Computed values

PET-OMAD-S (machine-learned potential) predicts that Hg5SSe4 (I-4m2) has an isotropic shear modulus μ (Hill approximation) of 13.55 GPa, a modulus of elasticity (Hill average) of 37.35 GPa, an elastic stiffness c11 of 75.66 GPa, an elastic stiffness c12 of 31.72 GPa, an elastic stiffness c13 of 46.58 GPa and an elastic stiffness c33 of 59.73 GPa.
HSEsol gives wolframite-type ScNbO4 a computed min. direct gap of 5.150 eV. As measured, ScNbO4 (P2/c) has a band gap of 4.8 eV (monoclinic wolframite-type, powder, UV-vis diffuse reflectance).
MS2 predicts that CuAu-ordered GaP0.5As0.5 (ε_biax = +1.6% in the (001) plane) has a computed min. direct gap of 1.111 eV. Measurements on GaP0.5As0.5 (alloy, F-43m) find a smallest direct gap of 2.04 eV (polycrystal, 1e+17 carriers per cm³, 300 K, electroreflectance).
GGA-PBE gives Ti2V2Si3Ge (Pm) (-1% uniaxial strain along [010]) a DOS near EF (about ±0.2 eV) of 0.709 states/eV per atom, an E_strained − E_unstrained of 0.759 meV/atom and a longitudinal stress in uniaxial tension (+) or compression (−) of -1.689 GPa.
PET-MAD-S 1.6+D3(BJ) (machine-learned potential) predicts that rocksalt SrSe (Fm-3m) has a vL (polycrystal) of 4.390 km/s, a transverse acoustic velocity vT in polycrystalline form of 2.629 km/s and a Debye characteristic temperature from elastic data of 277.9 K.
DFT-LDA gives 2H-AlP (under uniaxial strain of +3% in the [11-20] direction) an atomic volume of 20.3 Å3/atom.
PBE0@PBE gives RbLiTa2O6 (Amm2) a computed Eg of 4.96 eV.
GGA-PBE gives GeCO4 (F-43m) a density ρ of 2.659 g/cm3, a mean nearest-neighbor separation of 1.437 Å, a unit-cell edge length a of 7.187 Å and a mean distance d_avg of the 4 nearest atoms from the C site of 1.378 Å.
r2SCAN meta-GGA gives TiCu (R-3m) a DOS near EF (about ±0.2 eV) of 1.057 states/eV per atom and an average band velocity magnitude at EF of 3.635 10⁵ m/s.
GGA-PBEsol predicts that Mg2CuZnO4 (P4mm) has a density ρ of 5.324 g/cm3, a mean nearest-neighbor separation of 2.092 Å, a unit-cell edge length a of 2.990 Å, a lattice constant c of 8.424 Å and a mean distance d_avg of the 6 nearest atoms from the Cu site of 2.111 Å.
GGA-PBEsol gives ordered HgSe0.5Te0.5 (P3m1) (under uniaxial strain of +2.4% in the [11-20] direction) an atomic volume of 32.0 Å3/atom.
GGA-PBEsol gives NbVN2 (P-6) an elastic stiffness c33 of 847.4 GPa and an elastic stiffness c44 of 243.8 GPa.
GFN1-xTB (tight binding) predicts that GeSi2N4 (P21/m) has an average electron effective mass of 0.98 mₑ.
GGA-PBE predicts that double perovskite K2LiScF6 (at a pressure of 6 GPa) (remark: doubtful) has a hole conductivity effective mass (directional harmonic mean) of 2.828 mₑ.
DFT-LDA gives YSc4N5 (R-3m) (remark: doubtful: it includes the strain energy of another functional's geometry) a formation enthalpy of -2.32 eV atom⁻¹.
WC predicts that ScInGaN3 (Imm2) has an average electron effective mass of 0.20 mₑ.
PET-OMat-S (machine-learned potential) predicts that Cd3Mg4O7 (Imm2) (under uniaxial strain of +1% in the [010] direction) has an atomic volume of 14.2 Å3/atom.
DFT-LDA predicts that Ge2Al2S5 (P-3m1) (remark: doubtful) has a DOS near EF (about ±0.2 eV) of 0.037 states/eV per atom.
PW91 gives ZrW2 (Fd-3m) (-3.6% biaxial strain in the (001) plane) a wavenumber of the lowest-lying optical phonon at the Brillouin zone centre (negative if imaginary) of 131.2 1/cm.
r2SCAN meta-GGA gives Ag2PbGeTe4 (Ama2) a density ρ of 6.582 g/cm3, a mean nearest-neighbor separation of 2.703 Å, a unit-cell edge length a of 11.19 Å, a unit-cell edge length b of 11.45 Å, a lattice constant c of 7.927 Å and an avg. 1NN shell distance (Te site) of 2.716 Å.
WC gives HfAuAl (F-43m) a computed Eg of 0.67 eV.
GGA-PBEsol gives Ba2ZrPbO6 (P4/mmm) (fixed Ba2ZrTiO6 cell) a computed Eg of 1.18 eV.
BLYP predicts that MgPd (Pm-3m) (fixed MgAu cell) (remark: without LO-TO splitting) has a highest Γ-point phonon frequency of 164 1/cm.
PW91 predicts that HgSnS2 (P4/mmm) has a formation enthalpy of -0.51 eV atom⁻¹.